Computed values

Cu2In2SSe3 [P1, #1] was studied in PET-OMat-S+D3(BJ) (machine-learned potential), where its atomic volume equals 23.4 Å3/atom.
WMoRuCo5 [C2, #5] was studied in r²SCAN, where its shortest bond length from Ru to its first coordination sphere equals 2.490 Å and its maximum first-shell bond length around ruthenium equals 2.651 Å.
C6H4BBrO2 [C2/c, #15] (-2.25% isotropic strain within the (001) plane) was studied in r²SCAN, where its CBM effective mass equals 1.58 mₑ.
Within HSE, Au2In2SnSb [R3m] is found to have a C33 of 94.69 GPa, a C44 of 10.67 GPa, a Poisson's ratio from the Hill-averaged bulk and shear moduli of 0.408, an aggregate compressional wave velocity VP of 3.032 km/s, a S-wave velocity of the polycrystalline material of 1.198 km/s and a Debye temperature ΘD from the average sound velocity of 138.5 K.
Within TM, Sc2AsSb [P6_3/mmc, #194] is found to have a N(E) within ~0.2 eV of EF of 0.244 states/eV per atom.
Within HSE06+D3, ScSbSe3 [P2_1/m, #11] is found to have an atomic volume of 26.6 Å3/atom.
Within r²SCAN, MnGe2 [C2/m] (remark: doubtful) is found to have a ΔHf of 0.16 eV/atom.
When ZrIrSn (P-62m) is measured, the volume is 18.88 Å³/atom (diffraction). ZrIrSn [P-62m, #189] was studied in HSE, where its atomic volume equals 19.0 Å3/atom.
Zn5Se4Te [P3m1, #156] was studied in SevenNet-l3i5 (machine-learned potential), where its bulk modulus B0 equals 52 GPa.
Within GGA-PBEsol, YIn5AlN7 [R3m] (+2% biaxial strain in the (0001) plane, other dimensions held) is found to have a total energy per atom referenced to zero strain of 12.83 meV atom⁻¹ and a mean in-plane stress σ∥ (positive = tensile) of 8.254 GPa.
Within mBEEF, Sc5Sb4O [Immm, #71] (remark: doubtful: it includes the strain energy of another functional's geometry) is found to have a ΔHf of -1.21 eV/atom.
Within HSE, SiSb4Te7 [P-3m1, #164] (-1.2% isotropic strain within the (0001) plane) is found to have a calculated lowest direct bandgap of 0.514 eV.
Mn2O3 [R-3, #148] (-2% isotropic strain within the (0001) plane) was studied in HSE, where its net spin moment equals 1.60 μB per atom.
TiSn3S4Te4 [C2, #5] was studied in WC (remark: doubtful: it includes the strain energy of another functional's geometry), where its ΔHf equals -0.42 eV/atom.
Within GGA-PBEsol, AcInOSe2 [P4/nmm, #129] (remark: without LO-TO splitting) is found to have an ω_max(Γ) of 443 cm-1.
Within SCAN0, LaAg3Sb2 [P-3m1, #164] is found to have a calculated electronic band gap of 0.97 eV.
K3BBi2 [C2/c, #15] was studied in WC, where its CBM effective mass equals 0.34 mₑ.
SiSe [Cmc21] was studied in HSE (remark: doubtful: it includes the strain energy of another functional's geometry), where its ΔHf equals -0.34 eV/atom.
FeC4O4 [Ibam, #72] (uniaxial strain ε = +2% along [100]) was studied in r2SCAN+rVV10, where its atomic volume equals 13.8 Å3/atom.
In experiments on C18H12N2O2 (P-1), the optical gap is 2.1 eV (film, UV-Vis absorption onset). Within HISS, C18H12N2O2 [P-1, #2] is found to have a calculated lowest direct bandgap of 1.996 eV.
Within GGA-PBEsol, Ta2Pt [I4/mcm, #140] is found to have an atomic volume of 17.3 Å3/atom.
Within HSE, Nb3TiC2Ge2 [P3m1, #156] is found to have an atomic volume of 13.9 Å3/atom.
Co3Rh3Pt2 [Pmm2] was studied in r²SCAN, where its net spin moment equals 1.20 μB per atom.
NaRuO3 [P2_1/m, #11] was studied in DFT-LDA, where its calculated electronic band gap equals 0.00 eV.